{"compound": "hexagonal InN", "space_group": "P6₃/mmc, No. 194", "expt.": "InN (P63mc): band gap = 0.7 eV (photoluminescence)", "method": "HSE06", "computed band gap [eV]": 0.35}
{"compound": "tetragonal ordered CaZr₀.₅Ti₀.₅O₃", "space_group": "I4/m, No. 87", "method": "PBE", "density [g/cm³]": 4.216, "mean distance to the nearest neighbour [Å]": 2.078, "lattice constant a [Å]": 5.554, "lattice constant c [Å]": 8.050, "mean distance from the Ca site to its 12 nearest neighbours [Å]": 2.818}